* Nb2ZrB4 in Immm, no. 71: PBE magnetic moment 0.00 μB/atom
* EuOI in P4/nmm: r²SCAN+rVV10 (remark: the magnetic order is undecided) magnetic moment 2.00 μB/atom
* V2ClF5 in Imm2, no. 44: r2SCAN magnetic moment 0.00 μB/atom
* BeTiBN in P-3m1, no. 164: r2SCAN magnetic moment 0.00 μB/atom
* P2O5 (phosphorus(V) oxide) in I213, no. 199: r2SCAN magnetic moment 0.00 μB/atom
* TiMg2H6 in I4/mmm, no. 139: r2SCAN magnetic moment 0.00 μB/atom
* ordered Mg0.25Zn0.75Se in P-4m2, no. 115: r2SCAN magnetic moment 0.00 μB/atom
* Al3Cr5O12 in R3: r²SCAN+U (remark: the magnetic order is undecided) magnetic moment 0.15 μB/atom
* CoCs2O3 in Cm, no. 8: r²SCAN+U magnetic moment 0.00 μB/atom
* Pb2Te2O7 in Ima2: r²SCANh magnetic moment 0.00 μB/atom
* Ca2BN2Cl in R-3m: r2SCAN magnetic moment 0.00 μB/atom
* IrV2N in P-6m2, no. 187: r2SCAN magnetic moment 0.00 μB/atom
* CuEuSb in P63/mmc, no. 194: r²SCAN+rVV10 magnetic moment 2.34 μB/atom [measured: saturation moment per atom 2.167 μB (hexagonal ABC-type layered, single crystal, 2 K, magnetisation)]
* TaZr2HfTe2 in P4mm, no. 99: r²SCAN+rVV10 (remark: the magnetic order is undecided) magnetic moment 0.00 μB/atom
* NiSeS in Pc, no. 7: r²SCAN+rVV10 magnetic moment 0.00 μB/atom
* Bi2OS2 in P4/nmm: optB86b-vdW magnetic moment 0.00 μB/atom